Computed values

PBEsol run on cubic germanium telluride (space group Fm-3m), (001) biaxial strain, ε = +1.5% finished: direction-averaged in-plane stress σ_ip (positive for tension) = 2.304 GPa
r2SCAN run on MnZn (space group Pm-3m) (remark: doubtful) finished: V/N = 14.4 Å3/atom; vs experiment: volume 14.47 Å³/atom (diffraction)
LDA run on In4PAsSb2 (space group I-4), +1.5% (001) biaxial strain, out-of-plane dimension fixed finished: total energy per atom referenced to zero strain = 4.782 meV per atom, direction-averaged in-plane stress σ_ip (positive for tension) = 1.693 GPa
r2SCAN run on SnSi5 (space group P3m1) finished: a-axis lattice constant = 3.975 Å, unit-cell edge length c = 9.784 Å, crystallographic density D_x = 3.214 g/cm^3, mean nearest-neighbour distance = 2.386 Å
PBE0@PBE run on In3P2As (space group Cc), +1% uniaxial strain along [001] finished: calculated band-gap energy = 1.54 eV
AM05 run on K2TaNbO6 (space group P4/mmm) (remark: doubtful) finished: harmonic mean of the directional hole effective masses = 1.471 m_0
PBE+D3(BJ) run on In2GaAlO6 (space group Cm) (remark: doubtful: it includes the strain energy of another functional's geometry) finished: formation enthalpy = -1.92 eV/atom
LDA run on AlB5N3P3 (space group Cm) finished: calculated band-gap energy = 0.46 eV
PBEsol run on InAl4N5 (space group R-3m) finished: lowest optical-branch frequency at the BZ center (negative for an imaginary mode) = 118.2 cm-1, mean clamped-ion dielectric constant = 5.994, directionally averaged long-wavelength refractive index = 2.448, signed birefringence (n_ε − n_ω) = 0.059; vs experiment: Al0.8In0.2N (alloy, P63mc): electronic permittivity 4.8 (film, along c, 300 K, spectroscopic ellipsometry), size of the birefringence 0.068 (film, at 413 nm, optically positive, spectroscopic ellipsometry)
CHGNet 0.3.0 (machine-learned potential) run on SiGe7 (space group Pmm2), (100) biaxial strain, ε = +1% finished: V/N = 23.5 Å3/atom
LDA run on MoCoAl10 (space group R-3) finished: V/N = 14.5 Å3/atom
PET-OMat-S (machine-learned potential) run on GaAlN2 (space group P3m1), (0001) biaxial strain, ε = +3% finished: V/N = 11.7 Å3/atom
r2SCAN run on GaIn2 (space group P-3m1) finished: near-Fermi-level density of states (DOS, window half-width ≈ 0.2 eV) = 0.363 states/eV per atom, mean Fermi velocity ⟨v_F⟩ = 13.91 10⁵ m/s
PBEsol run on Al2SeS, isolated sheet finished: electron affinity (EA) = 4.04 eV
PBE run on WTeMo2O12 (space group I4mm), +3% biaxial strain in the (001) plane, other dimensions held finished: total energy per atom referenced to zero strain = 37.88 meV per atom, direction-averaged in-plane stress σ_ip (positive for tension) = 13.76 GPa
rigid-ion Morse (force field) run on anatase-type zirconium dioxide (space group I41/amd), under uniaxial strain of -0.75% in the [001] direction finished: V/N = 14.2 Å3/atom; vs experiment: unstrained ZrO2 (P21/c): volume 11.70 Å³/atom (diffraction)
MACE-MPA-0 (machine-learned potential) run on BaPb2Sn3O9 (space group P4/mmm) finished: V/N = 14.2 Å3/atom
PBEsol run on LaNiZn2 (space group Cmmm), under uniaxial strain of +1.2% in the [010] direction finished: near-Fermi-level density of states (DOS, window half-width ≈ 0.2 eV) = 0.645 states/eV per atom, axial stress under uniaxial loading (tensile positive) = 0.869 GPa
r2SCAN run on BaSrHf2O6 (space group P4/mmm), under uniaxial strain of +1% in the [010] direction finished: V/N = 14.3 Å3/atom
PBE run on CdCo3O4 (space group P3m1) (remark: not the ground state) finished: magnetic moment per atom = 1.12 μB/atom
r2SCAN run on K2ReI6 (potassium hexaiodorhenate) (space group Fm-3m) (remark: not the ground state) finished: V/N = 40.9 Å3/atom; vs experiment: K2ReI6 (Pc): volume 38.75 Å³/atom (295 K, diffraction)
BLYP run on TiGeSi (space group C2/c) finished: V/N = 16.3 Å3/atom
GLLB-SC run on Tl2As2SnS6 (space group P-3), (0001) biaxial strain, ε = -1.2% finished: harmonic mean of the directional hole effective masses = 0.856 m_0
PBEsol run on CaGa2S4 (calcium thiogallate) (space group Cccm), under uniaxial strain of +0.75% in the [100] direction (remark: doubtful) finished: harmonic mean of the directional hole effective masses = 0.720 m_0